Computed values

1. SbPF6 (Pm): r2SCAN+rVV10 volume 16.2 Å³ per atom
2. Cr3TeBr7 (P3m1): r2SCAN+U+rVV10 volume 26.8 Å³ per atom
3. intermetallic V5Mo7 (C2/m): r2SCAN volume 14.6 Å³ per atom
4. NbWB2 (Pmc21): r2SCAN volume 10.8 Å³ per atom
5. SrBi4Ti4O15 (Cmc21): r2SCAN volume 12.8 Å³ per atom
6. Sr2Au3Zn4Sn (P-4m2): r2SCAN volume 21.7 Å³ per atom
7. Cu4Sr2Sb3As (P-4m2): r2SCAN volume 21.5 Å³ per atom
8. Fe2TiO4 (iron titanium oxide) (C2/c): r2SCAN+U volume 11.2 Å³ per atom [experiment: Fe2TiO4 (Fd-3m): volume = 11.14 Å³/atom (diffraction)]
9. CuMn2Br6 (copper manganese bromide) (Ibam): r2SCAN+U+rVV10 volume 29.8 Å³ per atom
10. intermetallic Mg2MoGa3 (Cmcm): r2SCAN volume 17.4 Å³ per atom
11. C16H18ClNO (P-1): r2SCAN+rVV10 volume 8.9 Å³ per atom
12. C12H8CdN2O4S (P-421m): r2SCAN+rVV10 volume 12.0 Å³ per atom